compound, space group, case, theory, estimated Ce³⁺ 5d→4f emission energy [eV]
ordered Li₄Ba₁.₅Sr₁.₅Si₂N₆, P2, site: Sr1, "an estimate of Ce³⁺'s light (r²SCAN+U ΔSCF and a learned potential's force constants, scaled to measurement)", 1.88